{"formula": "Ca9CdO10", "sg": "C2/m", "xc": "r2SCAN", "energy of formation [eV per atom]": -3.03}
{"formula": "monoclinic HoNi₆Pt₂₄Pb", "sg": "Pm", "xc": "r2SCAN", "energy of formation [eV per atom]": -0.14}
{"formula": "KLaTi2Bi2O2", "sg": "P4/nmm", "xc": "r²SCAN+rVV10", "energy of formation [eV per atom]": -1.82}
{"formula": "rhombohedral Ca₃Ni₂O₆", "sg": "R3̄c", "xc": "r²SCAN+U+rVV10", "energy of formation [eV per atom]": -2.29}
{"formula": "tetragonal KSrRu₃As₃", "sg": "P4/nmm", "xc": "r²SCAN+rVV10", "energy of formation [eV per atom]": -0.64}
{"formula": "cubic HgZn₃Te₄", "sg": "P4̄3m", "xc": "r2SCAN", "energy of formation [eV per atom]": -0.47}
{"formula": "monoclinic TiTaO₄", "sg": "P2₁", "xc": "SCAN", "energy of formation [eV per atom]": -3.12}
{"formula": "orthorhombic Ni₂VPb", "sg": "Pmm2", "xc": "r2SCAN", "energy of formation [eV per atom]": -0.03}
{"formula": "Rb2PtH4", "sg": "P42/mnm", "xc": "r2SCAN", "energy of formation [eV per atom]": -0.48}
{"formula": "monoclinic Ti₄VN₅", "sg": "C2/m", "xc": "r2SCAN", "energy of formation [eV per atom]": -1.81}
{"formula": "zinc-blende GaN", "sg": "F4̄3m", "xc": "r2SCAN", "energy of formation [eV per atom]": -0.65, "lab value": "GaN (P63mc): formation enthalpy -160 kJ/mol (298 K, thermochemical tables)"}
{"formula": "trigonal Ca₂Sc₂O₅", "sg": "P3̄m1", "xc": "r²SCAN+rVV10", "energy of formation [eV per atom]": -3.53}
{"formula": "tetragonal RbGaPo₂", "sg": "I4/mcm", "xc": "HSE06", "energy of formation [eV per atom]": -0.65}
{"formula": "trigonal Hf₁₁Sn₂N₁₀", "sg": "P3̄m1", "xc": "r2SCAN", "energy of formation [eV per atom]": -1.67}
{"formula": "Mg14SnTe16", "sg": "Imm2", "xc": "r²SCAN+rVV10", "energy of formation [eV per atom]": -0.92}
{"formula": "tetragonal CdIn₂GeP₄", "sg": "I4̄", "xc": "r²SCAN+rVV10", "energy of formation [eV per atom]": -0.23}
{"formula": "monoclinic Ag₂CdSiSeS₃", "sg": "Cm", "xc": "r2SCAN", "energy of formation [eV per atom]": -0.53}
{"formula": "hexagonal NiPt₂PbSb₂", "sg": "P6₃/mmc", "xc": "r2SCAN", "energy of formation [eV per atom]": -0.33}
{"formula": "tetragonal AgNbO₃", "sg": "P4mm", "xc": "r²SCAN+rVV10", "energy of formation [eV per atom]": -2.09}
{"formula": "monoclinic Sr₃As₄Te₃", "sg": "P2/c", "xc": "r²SCAN+rVV10", "energy of formation [eV per atom]": -1.20}
{"formula": "triclinic La₁₂BiMg₃Al₅Se₂₇", "sg": "P1", "xc": "r2SCAN", "energy of formation [eV per atom]": -1.86}
{"formula": "FeAl2O4", "sg": "I41/amd", "xc": "r²SCAN+U", "energy of formation [eV per atom]": -2.86, "lab value": "FeAl2O4 (Fd-3m): formation enthalpy -470 kcal/mol, or -2.91 eV/atom (298 K)"}
{"formula": "tetragonal Zr₈Si₉Te₈", "sg": "P4̄m2", "xc": "r²SCAN+rVV10", "energy of formation [eV per atom]": -0.77}
{"formula": "Zr5TiMo12O47Se", "sg": "P1", "xc": "r²SCAN+rVV10", "energy of formation [eV per atom]": -2.47}